Experiment gives BN (F-43m) a volume of 5.91 Å³/atom (diffraction).
Q: What does r2SCAN+D4 give for w-boron nitride?
A: The average volume per atom is 5.9 Å³/atom.

Task: estimate the r2SCAN meta-GGA result for KPo2 (Fd-3m, #227).
Answer: average volume per atom 39.1 Å³/atom

Q: What does r2SCAN meta-GGA give for BaZn2PF3 (P4mm, #99)?
A: The average volume per atom is 17.4 Å³/atom.

Experimentally, NaScF4 (P31) has a volume of 12.50 Å³/atom (293 K, diffraction).
Task: estimate the r2SCAN meta-GGA result for sodium tetrafluoroscandate (NaScF4) (Cc, #9).
Answer: average volume per atom 12.1 Å³/atom

Task: estimate the r2SCAN+rVV10 result for rubidium tribromide (RbBr3) (P2_1/c, #14).
Answer: average volume per atom 35.0 Å³/atom

Q: What does r2SCAN+rVV10 give for ordered RbI3Br0.5Cl0.5 (P1, #1)?
A: The average volume per atom is 45.4 Å³/atom.

Q: What does r2SCAN+rVV10 give for LiScIn2Cl6 (Fm-3m)?
A: The average volume per atom is 24.4 Å³/atom.

Q: What does r2SCAN meta-GGA give for langasite-type barium niobium gallium silicate?
A: The average volume per atom is 14.3 Å³/atom.

Q: What does r2SCAN meta-GGA give for YbCdPb (P-62m, #189)?
A: The average volume per atom is 27.1 Å³/atom.

Q: What does r2SCAN+rVV10 give for Li5Al6H5 (I4/mmm, #139)?
A: The average volume per atom is 11.3 Å³/atom.

Experiment gives CuCoO2 (R-3m) a volume of 10.05 Å³/atom (diffraction).
Task: estimate the r2SCAN meta-GGA result for 2H-CuCoO2.
Answer: average volume per atom 9.8 Å³/atom

Q: What does r2SCAN+rVV10 give for AgYOS (P4/nmm, #129)?
A: The average volume per atom is 16.9 Å³/atom.